First-principles data

Within r2SCAN, a film with its surfaces parallel to the (110) planes of HfC (hafnium(IV) carbide) (thickness ≈ 14 Å) is found to have a work function φ of 3.60 eV. A Se-on-N substitution (SeN) in B1 aluminium nitride (1-in-16 replacement) was studied in PBEsol, where its substitution energy equals 8.66 eV. YTaO4 (yttrium orthotantalate) in P21/c was studied in PBE, where its average electron effective mass equals 1.42 m_e. Within PBEsol, the B20 rhodium monogermanide (001) surface in P213 (7.3 Å thin film) is found to have a DOS near EF (about ±0.2 eV) of 0.630 states/eV per atom. Within PBEsol, CsK3Cl2I2 in I4/mmm (remark: doubtful) is found to have a hole conductivity effective mass (directional harmonic mean) of 1.189 m_e. Within r2SCAN, a sheet of InSe in R3m (1 layer) is found to have a CBM depth below vacuum of 4.20 eV. As measured, InSe (layered, R3m) has an electron affinity of 4.45 eV (few layers). Within HSE06, the (010) surface of Ge2STe in Cm (12.1 Å film) is found to have a calculated direct band gap of 1.441 eV. Within PBE, a Ni-on-Co substitution (NiCo) in CoFe7 in Im-3m (1-in-4 replacement) is found to have an a-axis length of 5.689 angstrom, an avg. dopant–NN distance (8 neighbors) of 2.479 angstrom and a volumetric strain based on volume per atom of 0.333 %.